DFT results

Ba4BiAsCl2 [P2/m] by r²SCAN+rVV10 → computed E_g 0.85 eV
Li3PmHo2Te6 [C2/m] by HSE06 (remark: 4f levels left out) → computed E_g 1.48 eV
Fe6IrSi [P4/mmm] by r2SCAN → computed E_g 0.00 eV
Li4AlTcO6 [C2] by HSE06 → computed E_g 1.34 eV
pyrite-type MgTe2 by r²SCAN+rVV10 → computed E_g 1.34 eV
BaSn3 [R-3m] by r2SCAN → computed E_g 0.00 eV [measured: BaSn3 (P63/mmc): band gap = 0 eV (metallic, no gap)]
3R-MoTe2 [R3m] by HSE06 → computed E_g 1.24 eV [measured: MoTe2 (2H, P63/mmc): band gap = 0.88 eV (300 K, infrared measurement at ambient conditions)]
KCN [R3m] by HSE06 → computed E_g 6.71 eV
CrSnS2 [C2/m] by HSE06 → computed E_g 0.00 eV
Cu6TaNbTe8 [P-4m2] by r²SCAN+rVV10 → computed E_g 1.11 eV
CsCl-type LiHg [Pm-3m] by r2SCAN → computed E_g 0.00 eV
Fe2Co5Ni [I4/mmm] by r2SCAN → computed E_g 0.00 eV
C38H20N4O2 [P-1] by HSE06 → computed E_g 1.29 eV
TlWSbO6 [Ima2] by r2SCAN → computed E_g 3.36 eV
Sr7CaMnTi7O24 [R3m] by HSE06 → computed E_g 3.28 eV
Pr2SmN3 [P-3m1] by HSE06 (remark: 4f levels left out) → computed E_g 0.56 eV
V6ZnGa2 [P-1] by r2SCAN → computed E_g 0.00 eV
Fr2Al2Sb3 [C2/m] by r²SCAN+rVV10 → computed E_g 0.00 eV
NaCrTiS4 [Cm] by HSE06 → computed E_g 1.15 eV
C20H14Br2 [P2_1/c] by HSE06 → computed E_g 3.11 eV
Pt5GeSi [P4/mmm] by HSE06 → computed E_g 0.00 eV
TlErP2Se6 [P2_1] by HSE06 (remark: 4f levels left out) → computed E_g 2.06 eV [measured: band gap = 2.13 eV (powder, diffuse reflectance)]
Yb2Cu(SO4)2(TeO3)2 [P-1] by HSE06 → computed E_g 4.13 eV
Sr2EuS3 [P-3m1] by r²SCAN+rVV10 → computed E_g 0.00 eV